| Compound | Symmetry | Case | Theory | Remark | Result | experimental value |
|---|---|---|---|---|---|---|
| Cd₂Sn₂SSe₃ | No. 160 | - | PET-MAD-S 1.6 (machine-learned potential) | without LO-TO splitting | ω_max(Γ) 214 cm-1 | - |
| TaCr₃VN₅ | No. 8 | +3.6% strain applied along the [010] axis | PBEsol | - | first-shell Ta bond distance (max.) 2.144 Å; average strain perpendicular to the loading direction -0.685 % | - |
| WSe₃ | No. 191 | - | LDA | - | second-order elastic constant C33 167.0 GPa; second-order elastic constant C44 14.76 GPa; ν_H 0.280; polycrystalline longitudinal sound velocity 4.404 km/s; transverse wave speed c_T in a polycrystalline solid 2.433 km/s; Debye temperature from elastic constants 254.8 K | - |
| SnPtSe2S2 | - | sheet | PBEsol | - | lowest optical-branch frequency at the BZ center (negative for an imaginary mode) 86.19 cm-1 | - |
| TiO₂ | No. 62 | (010) plane strained biaxially by +3% | Buckingham (force field) | doubtful: it relaxed to a cell whose proportions differ from the given one's by over 8% | volume per atom 18.0 Å³/atom | unstrained TiO2 (P42/mnm): volume 10.41 Å³/atom (diffraction) |
| ZrS₂ | No. 137 | - | PBEsol | without LO-TO splitting | ω_max(Γ) 369 cm-1 | ZrS2 (1T trigonal, P-3m1): highest zone-centre phonon 334 cm⁻¹ (300 K, micro-Raman spectroscopy) |
| FePtNi₆ | No. 25 | +1.5% biaxial (001) strain at constant perpendicular cell length | PBEsol | - | total magnetic moment per atom 0.87 μ_B/atom | - |
| TlNiHfF7 | Cmcm | - | r2SCAN | - | total magnetic moment per atom 0.20 μ_B/atom | - |
| KCr₃O₈ | No. 12 | -1% strain applied along the [001] axis | PBEsol | - | total magnetic moment per atom 0.25 μ_B/atom | - |
| HfMoTi2O8 | Cmm2 | - | HSE06 | - | highest spin moment of any atom 0.992 μ_B | - |
| TiMoCN | No. 156 | -0.5% strain applied along the [0001] axis | PBE | - | DOS within ~0.2 eV of E_F 0.884 states/eV per atom; Fermi velocity averaged over the Fermi surface 2.595 10⁵ m/s; strain energy 0.270 meV per atom; uniaxial normal stress (compression negative) -1.950 GPa | - |
| Ga2AlP3 | I-4m2 | +1.5% biaxial strain in the (001) plane | PBE | - | strain energy 3.698 meV per atom; mean in-plane normal stress in the tension-positive convention 1.869 GPa | - |
| Hf2Ti5N7 | C2/m | C2/m order with 48% unlike pairs | r²SCAN+rVV10 | - | DOS within ~0.4 eV of E_F 0.416 states/eV per atom | - |
| Sn₃ZrPtS₇ | No. 107 | - | PBE | doubtful: it includes the strain energy of another functional's geometry | enthalpy of formation -0.41 eV/atom | - |
| Ga₅SbAs₄ | No. 160 | - | PET-OMat-S (machine-learned potential) | - | incompressibility 55 GPa | - |
| RbAgO | I4/mmm | on the lattice of KAgO | HSE06@PBE | - | calculated energy gap 2.98 eV | - |